Nb3Mo9S6As2Se16 [Cm], far pair
functional: r2SCAN+D3(BJ)
DOS within ~0.4 eV of E<sub>F</sub>: 0.426 states/eV per atom
pair binding energy (negative = bound): -0.057 eV

MgLa<sub>2</sub>Pt<sub>3</sub>Zn<sub>4</sub> [P-4m2], neutral antisite lanthanum on the zinc sublattice (La<sub>Zn</sub>) (site 2 of 3), 30-atom cell
functional: r2SCAN+SOC
DOS within ~0.4 eV of E<sub>F</sub>: 0.523 states/eV per atom

Cs<sub>2</sub>SrGe<sub>2</sub>Se<sub>4</sub> [C2/m]
functional: SevenNet-0 (machine-learned potential)
formation energy per atom: -1.03 eV per atom

RbYTl<sub>2</sub>I<sub>6</sub> [R3]
functional: GGA-PBEsol
formation energy per atom: -1.28 eV per atom

CaPdBi [Pnma]
functional: r²SCAN
atomic volume: 24.2 A^3/atom

wolframite-type FeMoO4
functional: GGA-PBEsol
lowest optical-branch frequency at the BZ center (negative for an imaginary mode): 106.1 cm^-1

SiSn [C2], neutral missing silicon atom (v<sub>Si</sub>) (site 1 of 3), 30-atom cell
functional: r²SCAN
remark: doubtful: a label or description may not fit the structure that was computed
average outward breathing displacement of the defect's nearest neighbours: -0.449 Å

Ti<sub>3</sub>Ga<sub>2</sub>N [P4<sub>1</sub>32], neutral missing gallium atom (v<sub>Ga</sub>), 24-atom cell, from the pure elements
functional: r2SCAN+SOC
ΔE<sub>f</sub>: 2.49 eV

YTiF<sub>6</sub> (001) surface [Fm-3m], 4.1 Å film
functional: HSE
magnetic moment per atom: 0.12 Bohr magnetons per atom

MgPb<sub>4</sub>Se<sub>5</sub> (100) surface [C2/m], 12.2 Å film
functional: HSE
electron affinity χ: 3.18 eV

palmierite-type Ba<sub>3</sub>Nb<sub>2</sub>O<sub>8</sub> [R-3m], iridium-on-niobium substitution (Ir<sub>Nb</sub>), 1 in 4
functional: HSE
computed largest E<sub>g</sub> near the Fermi energy: 2.491 eV
computed energy gap between occupied and unoccupied states: 2.491 eV

cassiterite (SnO<sub>2</sub>), (101) face, 10.7 Å film
functional: HSE12
computed smallest valence-to-conduction band gap at the same k-point: 2.745 eV
lab value: bulk SnO2 (P42/mnm): band gap 3.6 eV (300 K, optical)

BaNbNiAs<sub>2</sub> [I-4m2], neutral interstitial nickel (Ni<sub>i</sub>), 25-atom cell, from the pure elements
functional: r2SCAN+rVV10
ΔE<sub>f</sub>: -0.21 eV

La<sub>8</sub>Ir<sub>3</sub> [R-3]
functional: r²SCAN
lattice constant a: 10.14 Å
c-axis length: 12.31 Å
theoretical density: 7.678 g/cm3
average nearest-neighbor distance: 2.893 Å
shortest interatomic contact: 2.886 Å

CaIrNiP2 [I-4m2], Te substituting for P, 1 in 10
functional: r²SCAN
lattice constant a: 4.111 Å
c-axis length: 9.618 Å
average distance from the dopant site to its 5 nearest neighbors: 2.764 Å
relative change in mean atomic volume: 7.901 %

Sr<sub>2</sub>Au<sub>2</sub>Bi [P4/mbm]
functional: SOGGA
DOS within ~0.4 eV of E<sub>F</sub>: 0.509 states/eV per atom